Calculated properties

Experimentally, CrPt3 (Pm-3m) has an ordered moment of 2.88 μB (for Cr, polarized neutron diffraction). According to HSE, CrPt3 (space group #139) has a D(E) averaged from about 0.4 eV below to about 0.4 eV above E_F of 0.707 states/eV per atom and a maximum site-projected spin moment of 3.353 μB.

According to PBEsol+SOC, Hf substituting for Al in B2 CoAl (space group Pm-3m) (12.5% Hf) has a D(E) averaged from about 0.4 eV below to about 0.4 eV above E_F of 0.551 states/eV per atom, a maximum site-projected spin moment of 0.153 μB and a maximum magnitude of the site-projected orbital moment of 0.005 μB.

At the DFT-LDA level, a neutral B interstitial defect in Mg2IrCu3 (space group #166) (calculated in a cell of 24 atoms) shows a D(E) averaged from about 0.4 eV below to about 0.4 eV above E_F of 0.335 states/eV per atom.

At the vdW-DF-cx level, neutral antisite Co on the La sublattice in LaRh2CoB (space group #123) (calculated in a cell of 30 atoms) shows a D(E) averaged from about 0.4 eV below to about 0.4 eV above E_F of 0.722 states/eV per atom, a spin polarization near the Fermi level of -55.53 %, a total spin magnetic moment of the cell of 8.72 μB and a maximum site-projected spin moment of 2.252 μB.

According to HSE, α-elemental tin (space group #227) has a D(E) averaged from about 0.4 eV below to about 0.4 eV above E_F of 0.038 states/eV per atom.

At the GGA-PBEsol level, a neutral O interstitial defect in Rh3Zn (space group #139) (calculated in a cell of 32 atoms) shows a D(E) averaged from about 0.4 eV below to about 0.4 eV above E_F of 0.897 states/eV per atom.

At the r²SCAN+SOC level, the neutral Y vacancy in YTaAl (space group #129) (calculated in a cell of 24 atoms) shows a D(E) averaged from about 0.4 eV below to about 0.4 eV above E_F of 0.831 states/eV per atom.

According to r²SCAN+SOC, the neutral Hf vacancy in HfAg3S4 (space group #215) (calculated in a cell of 32 atoms) has a D(E) averaged from about 0.4 eV below to about 0.4 eV above E_F of 0.699 states/eV per atom.

At the r²SCAN+D3(BJ) level, Ta15Ru (space group #221) shows a D(E) averaged from about 0.4 eV below to about 0.4 eV above E_F of 1.117 states/eV per atom.

According to r²SCAN+D3(BJ)-ATM+SOC, neutral antisite Ga on the Pt sublattice in ScPt2Zn2Ga2 (space group #166) (calculated in a cell of 28 atoms) has a D(E) averaged from about 0.4 eV below to about 0.4 eV above E_F of 0.362 states/eV per atom.

According to r²SCAN+SOC, neutral antisite Pd on the Pt sublattice (site 3 of 5) in Pt12Pd3Ga (space group #123) (calculated in a cell of 32 atoms) has a D(E) averaged from about 0.4 eV below to about 0.4 eV above E_F of 1.141 states/eV per atom.

According to HSE, a neutral Ni-on-Co antisite in SrCoNiP2 (space group I-4m2) (25-atom cell) has a D(E) averaged from about 0.4 eV below to about 0.4 eV above E_F of 0.347 states/eV per atom, a spin polarization near the Fermi level of 17.39 %, a total spin magnetic moment of the cell of 7.74 μB and a maximum site-projected spin moment of 1.569 μB.

At the GGA-PBEsol level, neutral antisite Ni on the Ti sublattice (next to 4 Co, 2 Ni and 5 Si) in Ti2CoNiSi2 (space group #26) (calculated in a cell of 24 atoms) (remark: doubtful: the average over energy may be far from the value at the Fermi level itself, and can even change the other way) shows a D(E) averaged from about 0.4 eV below to about 0.4 eV above E_F of 0.767 states/eV per atom.

At the r²SCAN level, Sr substituting for La (next to 3 As and 3 Se) in La8As4PSe3 (space group R-3m) (1 in 16) shows a D(E) averaged from about 0.4 eV below to about 0.4 eV above E_F of 0.318 states/eV per atom.

According to GGA-PBEsol, Pt-site Si in A15 Nb3Pt (substitution level 1/8) has a D(E) averaged from about 0.4 eV below to about 0.4 eV above E_F of 0.970 states/eV per atom.

According to r²SCAN, NbPd6Cu (space group #123) has a D(E) averaged from about 0.4 eV below to about 0.4 eV above E_F of 0.703 states/eV per atom.

According to HISS, neutral antisite Sc on the Zn sublattice in Sc3Zn2Ga (space group #123) (calculated in a cell of 24 atoms) has a D(E) averaged from about 0.4 eV below to about 0.4 eV above E_F of 0.615 states/eV per atom.

At the HSE level, Ca2PtCuAl4 (space group #6) shows a D(E) averaged from about 0.4 eV below to about 0.4 eV above E_F of 0.317 states/eV per atom.

At the r²SCAN+SOC level, As-site P in HfZrAs2S2 (space group #5) (substitution level 1/10) shows a D(E) averaged from about 0.4 eV below to about 0.4 eV above E_F of 0.161 states/eV per atom.

At the HSE level, a neutral B interstitial in YbNi2Ge2 (space group I4/mmm) (25-atom cell) shows a D(E) averaged from about 0.4 eV below to about 0.4 eV above E_F of 0.452 states/eV per atom.

According to r²SCAN, a neutral Mo vacancy in W2MoN3 (space group P1) (36-atom cell) has a D(E) averaged from about 0.4 eV below to about 0.4 eV above E_F of 0.444 states/eV per atom.

At the r²SCAN+rVV10 level, neutral antisite Ru on the Co sublattice in RuCoGaSi (space group #216) (calculated in a cell of 32 atoms) shows a D(E) averaged from about 0.4 eV below to about 0.4 eV above E_F of 0.350 states/eV per atom.

According to r²SCAN, Zr3Nb4N7 (space group #8) has a D(E) averaged from about 0.4 eV below to about 0.4 eV above E_F of 0.280 states/eV per atom.

According to r²SCAN, a neutral Ba vacancy (next to 9 Ba, 1 In and 3 Mg) in Ba6Mg2In (space group Fmmm) (27-atom cell) has a D(E) averaged from about 0.4 eV below to about 0.4 eV above E_F of 1.042 states/eV per atom.